DFT results

Pt₂MoSe₅Te (space group Cm)
functional: r²SCANh
calculated band gap: 0.52 eV

KRbC₂O₂ (space group Cmcm), +3% uniaxial strain along [010]
functional: DFT (PBEsol)
calculated band gap: 2.18 eV

GST-124 (GeSb₂Te₄) (space group I4̄m2)
functional: HISS
calculated band gap: 0.00 eV

Sc₄Si₃GeO₁₄ (space group R3̄m)
functional: GW (G₀W₀@PBE)
calculated band gap: 6.01 eV

cubic strontium tin oxide
functional: hybrid DFT (HSE06)
remark: doubtful: two programs disagree under PBEsol
calculated band gap: 3.16 eV
experiment: SrSnO3 (Pnma): band gap 4.16 eV

chromium disulfide (CrS₂) (space group Fd3̄m)
functional: DFT (r2SCAN)
calculated band gap: 0.00 eV

TiHfGe (space group P4/nmm), +2% biaxial strain in the (110) plane
functional: DFT (r2SCAN)
calculated band gap: 0.00 eV

H₂MnO₂ (space group C2/m)
functional: DFT-LDA
calculated band gap: 0.83 eV

MnGa4 (space group Im-3m), +2% biaxial strain in the (110) plane, other dimensions held
functional: hybrid DFT (HSE06)
remark: not the ground state
calculated band gap: 0.00 eV
experiment: unstrained MnGa4 (Im-3m): band gap 0 eV (a metal, no gap)

tellurium(IV) bromide (TeBr₄) (space group I4₁/amd)
functional: PBE0@PBE
calculated band gap: 3.91 eV

Cu₃CoTi₄ (space group I4mm), +0.8% biaxial strain in the (001) plane
functional: hybrid DFT (HSE06)
calculated band gap: 0.00 eV

InAgSeTe (space group R3m), +1.2% biaxial strain in the (0001) plane
functional: LAK
calculated band gap: 0.00 eV